First-principles data

According to AM05, ScPt2Sn (I4/mmm) has a volume of 17.3 Å³/atom. In the lab, ScPt2Sn (Fm-3m) shows a volume of 17.28 Å³/atom (diffraction).
At the DFT (PBEsol) level, CrB-type YSi (Cmcm) (-1.5% uniaxial strain along [010]) shows a density of states within about 0.2 eV of the Fermi level of 0.521 states/eV per atom, a mean Fermi velocity of 4.397 10⁵ m/s, an energy relative to the unstrained cell of 3.114 meV/atom and a uniaxial stress, positive in tension of -3.234 GPa.
At the hybrid DFT (HSE06) level, TaRh2Al (Fm-3m) shows a volume of 14.8 Å³/atom.
At the DFT (r2SCAN) level, orthorhombic Hf₃TaN₄ (Pmm2) (uniaxial [100] strain of +2.25%) shows a lattice constant a of 3.163 Å, a lattice constant b of 5.431 Å, a lattice constant c of 5.339 Å, a density of 13.98 g/cm³, a mean distance to the nearest neighbour of 2.227 Å and a shortest distance from Hf to its first shell of neighbours of 2.233 Å.